First-principles data

Calculations on Bi3RuSc2O9 [P-3m1] with SevenNet-l3i5 (machine-learned potential) yield a V/N of 13.5 Å³/atom.

Calculations on CoPd4Ni2Au [P4mm] with LDA yield a density of electronic states g(E) within roughly 0.2 eV on either side of the Fermi level of 1.308 states/eV per atom, a spin polarization ratio near the Fermi energy of -67.35 % and a largest local magnetic moment (spin contribution) of 1.906 Bohr magnetons.

Experimentally, Ar (Fm-3m) has a band gap of 14.2 eV (exciton series limit in absorption and reflection). Calculations on fcc Ar [Fm-3m] with HSE06+D3 yield a calculated smallest direct gap of 10.17 eV and an orientationally averaged effective hole mass (harmonic average) of 3.548 m0.

Calculations on Ca3As2 [P6_3/mmc] with PBEsol yield a refractive index at 193 nm of 1.221, an optical constant k at λ = 193 nm of 1.558 and a polarization-averaged long-wavelength refractive index of 2.578.

Calculations on AlNiCo7Ta3 [P3m1] with PET-OMat-S (machine-learned potential) yield a K_0 of 209 GPa.

Calculations on TaZrTiSe6 [P3m1] (+3% biaxial strain in the (0001) plane, other dimensions held) with HSE06 yield a density of electronic states g(E) within roughly 0.2 eV on either side of the Fermi level of 0.328 states/eV per atom.

Calculations on Sn2CrTe6 [C2/m] with rev-vdW-DF2 yield an E_f of -0.12 eV/atom.

With r²SCAN, we obtain for Ga6InAs7 [R3m] (on the lattice of InGa6P7) an orientationally averaged effective hole mass (harmonic average) of 0.247 m0.

Calculations on TlKCl4 [I4_1/a] (+3% biaxial strain in the (100) plane) with r²SCAN yield a calculated smallest direct gap of 2.718 eV.

Calculations on SnCdPbS3 [P3m1] with PBEsol yield a V/N of 23.0 Å³/atom.

With optB88-vdW, we obtain for PbSn3Au2Sr3 [P1] (P1 order with 50% unlike pairs) (remark: doubtful: it includes the strain energy of another functional's geometry) an E_f of -0.56 eV/atom.

With r²SCAN, we obtain for BiScNa2Se2S2 [P2/m] (+1.5% biaxial strain in the (001) plane, other dimensions held) an orientationally averaged effective hole mass (harmonic average) of 0.446 m0, a median photon energy hν for optical transitions of 4.505 eV, an E_strain of 4.057 meV per atom and a mean biaxial stress (tension positive) of 1.825 GPa.

With HSE06, we obtain for InCuPb2O3S [P4/nmm] a V/N of 16.3 Å³/atom.

Calculations on Cr2VHfN2 [Amm2] with LDA yield a magnetic moment of 0.08 μB per atom.

Calculations on GaCuSi2O6 [R3] (at 10 GPa) with PBEsol yield an electron effective mass m* of 0.38 m0.

In the lab, Bi2O3 (phase not stated) shows a band gap of 2.8 eV (300 K, direct). With HSE06, we obtain for HP-Bi2O3 a calculated energy band gap of 2.61 eV.

Calculations on Sc2NbSb [P4/mmm] with MS-B86bl yield a density of electronic states g(E) within roughly 0.2 eV on either side of the Fermi level of 1.168 states/eV per atom and an average Fermi velocity of 2.885 10⁵ m/s.

With r²SCAN, we obtain for In5N2Sb3 [Imm2] (-0.8% uniaxial strain along [010]) a V/N of 23.6 Å³/atom.

Calculations on GeC [P3m1] (-3% biaxial strain in the (0001) plane, other dimensions held) with GFN1-xTB (tight binding) (remark: doubtful: it relaxed to a cell whose proportions differ from the given one's by over 8%) yield a density of electronic states g(E) within roughly 0.2 eV on either side of the Fermi level of 0.201 states/eV per atom, an E_strain of 29.90 meV per atom and a mean biaxial stress (tension positive) of -12.97 GPa.

Calculations on PtRh4Si2 [R-3m] (on the lattice of Rh4NiSi2) with r²SCAN yield a density of electronic states g(E) within roughly 0.2 eV on either side of the Fermi level of 0.544 states/eV per atom, an elastic modulus C11 of 340.6 GPa, an elastic modulus C12 of 383.7 GPa, an elastic modulus C13 of 257.4 GPa, an elastic modulus C33 of 320.9 GPa and an elastic modulus C44 of 95.30 GPa.

With r²SCAN, we obtain for PbSrCl6 [R-3] a modulus of rigidity (Hill average) of 5.28 GPa, a Young's modulus (Voigt–Reuss–Hill average) of 13.35 GPa, an elastic modulus C11 of 8.22 GPa, an elastic modulus C12 of 3.56 GPa and an elastic modulus C13 of 10.88 GPa.

Calculations on Zr4VS6Se4 [P3m1] with r2SCAN+rVV10 (remark: doubtful: it includes the strain energy of another functional's geometry) yield an E_f of -1.56 eV/atom.

Calculations on In3Rh [P4_2/mnm] (at 6 GPa) with TASK yield a density of electronic states g(E) within roughly 0.4 eV on either side of the Fermi level of 0.231 states/eV per atom.

Calculations on Al5Sb3Te3 [Pmm2] (+1% biaxial strain in the (001) plane) with HSE06 yield a calculated energy band gap of 1.45 eV.

Calculations on ZnBa3As2O [P4/mmm] with PBEsol yield a V/N of 32.3 Å³/atom.

Calculations on NbHf2Si2Ge [Cmmm] (on the lattice of Hf2VSi2Ge) with HSE06 yield a calculated energy band gap of 0.00 eV.

With B1WC, we obtain for C14H18Br2At2N2 [P-1] (+1.5% uniaxial strain along [100]) a calculated smallest direct gap of 3.445 eV.

Calculations on Sn5STe4 [Imm2] with PET-MAD-S 1.6 (machine-learned potential) yield a V/N of 31.6 Å³/atom.

Calculations on WTiZrTe6 [P-31m] with PET-MAD-S 1.6 (machine-learned potential) (remark: doubtful: it includes the strain energy of another functional's geometry) yield an E_f of -0.57 eV/atom.

Calculations on Ga4InHgSe8 [P-42m] with r²SCAN yield a density of electronic states g(E) within roughly 0.4 eV on either side of the Fermi level of 0.277 states/eV per atom.

Calculations on PdTa3 [Cmmm] (at 12 GPa) with HSE06 yield a density of electronic states g(E) within roughly 0.2 eV on either side of the Fermi level of 0.737 states/eV per atom and an average Fermi velocity of 4.857 10⁵ m/s.

Calculations on Al3GaP2As2 [Cmm2] with HSE06 yield a V/N of 21.6 Å³/atom.